Simulation summary

At the HSE06 level, Mg2STe (R3m) shows a computed widest gap near the Fermi level of 2.341 eV and a computed gap between filled and empty levels of 2.341 eV.
At the HLE16 level, Ta on the Hf site in K2HfTeO6 (Fm-3m) (1 in 4) shows a computed widest gap near the Fermi level of 1.146 eV and a computed gap between filled and empty levels of 0.000 eV.
According to HSE06, ordered Mg0.4Cd0.6Se (Cm) has a computed widest gap near the Fermi level of 2.203 eV and a computed gap between filled and empty levels of 2.203 eV.
Experiment gives ZnS (phase not stated) a band gap of 3.67 eV (bulk). According to ωB97X, ZnS (P3m1) has a computed widest gap near the Fermi level of 8.005 eV and a computed gap between filled and empty levels of 8.005 eV.
At the HSE06+D3(BJ) level, Pb on the Sb site (site 2 of 2) in MgSb4Te7 (P-3m1) (1 in 12) (remark: doubtful: the k-mesh, or the interpolation on it, may be too coarse) shows a computed widest gap near the Fermi level of 0.465 eV.
At the B1WC level, a neutral native Mg interstitial in MgGeNb2O8 (Cm) (36-atom cell) shows a computed widest gap near the Fermi level of 3.436 eV, a computed gap between filled and empty levels of 1.237 eV, a net spin moment of the cell of 0.000 μB and a largest spin moment on one atom of 0.671 μB.
At the HSE06 level, Li10Ga2SeS7 (Cm) (close pair) shows a computed widest gap near the Fermi level of 3.782 eV, a computed gap between filled and empty levels of 3.782 eV and an interaction energy of the pair (negative for attraction) of -0.031 eV.
At the SOGGA level, Ti substituting for Mo in CsMo3S3 (P63/m) (1 in 12) (remark: doubtful: the moment doesn't fit the electron count, so bands are partly filled on this k-mesh) shows a computed widest gap near the Fermi level of 0.214 eV and a computed gap between filled and empty levels of 0.000 eV.
According to DD-PBE0, a neutral Se vacancy (site 7 of 7) in WMo3SSe7 (Pm) (24-atom cell) has a computed widest gap near the Fermi level of 0.690 eV and a computed gap between filled and empty levels of 0.690 eV.
When undoped WO3 (γ, monoclinic I) is measured, the band gap is 2.6 eV (298 K). At the WC level, Pt substituting for W in WO3 (Pm-3m) (25% Pt) shows a computed widest gap near the Fermi level of 1.387 eV and a computed gap between filled and empty levels of 0.000 eV.
Experiment gives undoped HgSe (F-43m) a band gap of 0.0 eV (zero-gap material). According to mBEEF, P on the Hg site in tiemannite (HgSe) (1 in 16) has a computed widest gap near the Fermi level of 0.395 eV and a computed gap between filled and empty levels of 0.000 eV.
According to HSE06, a neutral Zn vacancy (next to 3 Se and 1 Te) in ordered ZnSe0.4Te0.6 (Imm2) (30-atom cell) has a computed widest gap near the Fermi level of 2.062 eV and a computed gap between filled and empty levels of 0.000 eV.
When InS (Pnnm) is measured, the band gap is 2.11 eV (orthorhombic, single crystal, 10 K, optical absorption). According to TASK, orthorhombic InS (remark: doubtful: the k-points may have missed a band edge, or a crossing of bands) has a computed widest gap near the Fermi level of 1.915 eV and a computed gap between filled and empty levels of 1.915 eV.
At the HSE06 level, a neutral Se-on-S antisite (site 2 of 2) in Mg3S2Se (Cc) (72-atom cell) shows a computed widest gap near the Fermi level of 4.080 eV and a computed gap between filled and empty levels of 4.080 eV.
At the PBEsol+D3(BJ) level, S substituting for P (next to 4 Ga) in In2Ga4P5As (R3) (1 in 10) shows a computed widest gap near the Fermi level of 0.500 eV and a computed gap between filled and empty levels of 0.000 eV.
According to TPSSh, a neutral Rb-on-Fr antisite in FrRbMnF6 (F-43m) (36-atom cell) has a computed widest gap near the Fermi level of 4.539 eV, a computed gap between filled and empty levels of 4.539 eV, a net spin moment of the cell of 12 μB and a largest spin moment on one atom of 2.779 μB.
At the LDA level, a 2D form of ScOBr shows a computed widest gap near the Fermi level of 3.061 eV and a computed gap between filled and empty levels of 3.061 eV.
At the LDA level, Zn substituting for Al in In3Ga3Al2P8 (P222) (1 in 4) shows a computed widest gap near the Fermi level of 1.089 eV and a computed gap between filled and empty levels of 0.000 eV.
According to HSE06, a neutral Al vacancy (site 2 of 3) in In4Al3P7 (R3m) (42-atom cell) (remark: doubtful: a label or description may not fit the structure that was computed) has a computed widest gap near the Fermi level of 0.711 eV, a computed gap between filled and empty levels of 0.000 eV, a net spin moment of the cell of 0.500 μB and a largest spin moment on one atom of 0.075 μB.
According to CAM-B3LYP, Sb substituting for Te in MgCdSTe (Pmm2) (1 in 8) (remark: doubtful) has a computed widest gap near the Fermi level of 3.362 eV.
According to HSE06, Sn on the Si site (site 1 of 2) in two-layer pseudowollastonite (CaSiO3) (1 in 6) has a computed widest gap near the Fermi level of 5.156 eV and a computed gap between filled and empty levels of 5.156 eV.
At the LDA level, I on the Te site (next to 4 Zn) in Mg2Zn4Se3Te3 (Cm) (1 in 9) shows a computed widest gap near the Fermi level of 1.070 eV and a computed gap between filled and empty levels of 0.000 eV.
According to r2SCAN+SOC, Bi on the Te site (3-fold site) in Fr2Zn2Te3 (P-1) (1 in 15) has a computed widest gap near the Fermi level of 0.848 eV and a computed gap between filled and empty levels of 0.000 eV.
According to rVV10, AgPS4 (P-1) has a computed widest gap near the Fermi level of 0.406 eV and a computed gap between filled and empty levels of 0.406 eV.